DFT results

- Pt$_{3}$SnZrSe$_{10}$ (P3m1): rVV10 (remark: without LO-TO splitting) highest-frequency Γ mode without LO–TO splitting 241 cm-1
- GaCu$_{2}$Au$_{4}$ (I4/mmm): PBEsol (remark: without LO-TO splitting) highest-frequency Γ mode without LO–TO splitting 213 cm-1
- YAuSi (P-62m): OFR2 average volume per atom 19 Å3/atom [measured: YAuSi (P63mc): volume 20.03 Å³/atom (diffraction)]
- InCu$_{3}$Au$_{2}$ (P$\bar{6}$2m): PET-MAD-S 1.6 (machine-learned potential) B$_{0}$ 119 GPa